Computed values

DFT-HSE06 gives Ni7Hg in Fm-3m a mean density of states in a window of roughly ±0.2 eV centred on EF of 0.280 states/eV per atom, a spin polarization P close to the Fermi level of -6.99 % and a largest single-site spin moment (m_max) of 1.027 Bohr magnetons.
DFT-PBEsol predicts that Rb₄Pd₂AsP₃ in Pm has a vt (polycrystal) of 1.686 km s⁻¹ and a θD^el of 183.1 K.
SevenNet-l3i5 (machine-learned potential) gives rhombohedral perovskite KNbO₃ (remark: without LO-TO splitting) a highest Γ-point phonon frequency of 583 cm^-1. Experimentally, KNbO3 (R3m) has a highest zone-centre phonon of 600 cm⁻¹ (A1(TO) frequency).
r2SCAN+SOC gives CuHg₂GaTeS₃ in P1 a volume per atom of 23.9 A^3/atom.
PET-OMAD-S (machine-learned potential) predicts that In2NAs in P-4m2 has a bulk elastic modulus of 84 GPa.
DFT-PBEsol predicts that MoAu in P2₁/m (remark: doubtful) has a mean density of states in a window of roughly ±0.2 eV centred on EF of 0.544 states/eV per atom.
AM05 predicts that TaWGeSi₃ in P4mm (-0.8% isotropic strain within the (100) plane) has a mean density of states in a window of roughly ±0.2 eV centred on EF of 0.229 states/eV per atom.
PET-OMAD-S (machine-learned potential) predicts that Sc₂InY₂N₅ in I4mm has a Hill shear modulus of 113.7 GPa, a Young's modulus (Voigt–Reuss–Hill average) of 278.8 GPa, an elastic constant C11 of 331.9 GPa, an elastic constant C12 of 79.06 GPa, an elastic constant C13 of 104.9 GPa and an elastic constant C33 of 287.6 GPa.
optB86b-vdW predicts that AuInTe₄ in C2/m (+3% (001) biaxial strain, out-of-plane dimension fixed) has a mean density of states in a window of roughly ±0.2 eV centred on EF of 0.540 states/eV per atom.
DFT-r2SCAN predicts that RuRh₃Al₄ in P4/mmm has a bulk resistivity at room temperature of 4.5 micro-ohm cm.
DFT-PBEsol predicts that NbVB₂ in Amm2 (remark: without LO-TO splitting) has a highest Γ-point phonon frequency of 731 cm^-1.
DFT-r2SCAN predicts that MgZnSi₂P₄ in I4̄ has an isotropic average of the lattice thermal conductivity tensor at 300 K of 19.31 W/m-K, a phonon thermal conductivity perpendicular to the c-axis at 300 K of 18.70 W/m-K, a lattice thermal conductivity in the c direction at 300 K of 20.53 W/m-K and an orientation-averaged phonon thermal conductivity at 300 K for isotopically pure material of 19.91 W/m-K.